compound  space group  system  method  result  lab value
F<sub>6</sub>HgMn  R-3  -  r2SCAN+rVV10  max. atomic moment 2.43 Bohr magnetons; μ<sub>0M</sub> 0.34 T; energetic preference for ferromagnetism over the lowest-lying alternative ordering 0.0 meV per magnetic atom  -
H<sub>3</sub>O<sub>2</sub>P  Cmc2<sub>1</sub>  -  r2SCAN+D4  calculated minimum direct band gap 5.42 eV  -
CsCl-type AuLu  -  -  DFT (r2SCAN)  E<sub>f</sub> -0.92 eV/atom  -
Cs2BeSiO4  Cmc21  -  r2SCAN+rVV10  average volume per atom 16.4 Å3/atom  -
CaNi3In2  P6/mmm  -  DFT (r2SCAN)  E<sub>f</sub> -0.24 eV/atom  -
As<sub>2</sub>CsFeZn  Pmma  -  DFT (r2SCAN)  max. atomic moment 2.96 Bohr magnetons; μ<sub>0M</sub> 0.00 T; absolute spin polarisation at the Fermi level 0.0 %; energetic preference for ferromagnetism over the lowest-lying alternative ordering -328 meV per magnetic atom  -
BeLiO<sub>4</sub>P  Pna2<sub>1</sub>  -  DFT (r2SCAN)  calculated bandgap 6.94 eV  -
K<sub>2</sub>P<sub>2</sub>Si  Ibam  -  HSEsol  calculated minimum direct band gap 2.51 eV; theoretical density 2.11 g/cc  -
TlAsS2  P-1  no spin  r2SCAN+rVV10  average volume per atom 25.9 Å3/atom  TlAsS2 (P21/c): volume 25.73 Å³/atom (diffraction)
Li<sub>3</sub>Mg<sub>4</sub>Sm  I-42d  -  DFT (r2SCAN)  average volume per atom 23.2 Å3/atom  -
Sc2Ni2SnTe  C2  -  DFT (PBE)  magnetic moment per atom 0.00 μ_B/atom  -
CuF<sub>4</sub>Li<sub>2</sub>  Cmce  -  DFT (r2SCAN)  energetic preference for ferromagnetism over the lowest-lying alternative ordering -65.8 meV per magnetic atom  -
AlO<sub>9</sub>P<sub>3</sub>  R-3  -  DD-r2SCANH  calculated bandgap 11.47 eV  -
CsNbO<sub>5</sub>Ti  C2/m  -  DFT (r2SCAN)  average volume per atom 15.7 Å3/atom  -
LuNaO<sub>8</sub>W<sub>2</sub>  Cmm2  nonmagnetic calculation  DFT (r2SCAN)  calculated minimum direct band gap 2.80 eV  -
CrI<sub>2</sub>  C2/m  double counting: following, kelvin: 600  PBEsol+DMFT at 600 K  magnetic-ion share of the DMFT DOS at the gap edge where that share is smaller (0 if gapless or if a wide band sets the gap) 60 %  -
HoRu₂Ge₂  I4/mmm, #139  -  DFT (r2SCAN)  average volume per atom 17.5 Å3/atom  -
CrO<sub>4</sub>Pd  Imma  -  DFT (r2SCAN)  E<sub>f</sub> -1.26 eV/atom  -
Al<sub>3</sub>NO<sub>3</sub>  R-3m  -  DFT (PBE)  E<sub>f</sub> -2.47 eV/atom  -
Na2CoS2  P-4m2  -  DFT (r2SCAN)  max. atomic moment 2.27 Bohr magnetons; μ<sub>0M</sub> 0.00 T; energetic preference for ferromagnetism over the lowest-lying alternative ordering -100 meV per magnetic atom  -
VO(OH)  Pc  -  r2SCAN+U  magnetic moment per atom 0.00 μ_B/atom  -
AgO<sub>3</sub>V  Cmmm  -  DFT (PBE)  theoretical density 1.19 g/cc; energy relative to competing phases 43 meV per atom; atomization energy per atom 5.11 eV/atom  AgO3V (orthorhombic): density 5200 kg/m³
LaN<sub>3</sub>W  C2/m  -  hybrid DFT (HSE06)  calculated bandgap 2.82 eV  LaN3W (R3c): band gap 1.2 eV (powder)
AlRbTe<sub>2</sub>  I4/mcm  -  DFT (PBE)  E<sub>f</sub> -0.79 eV/atom  -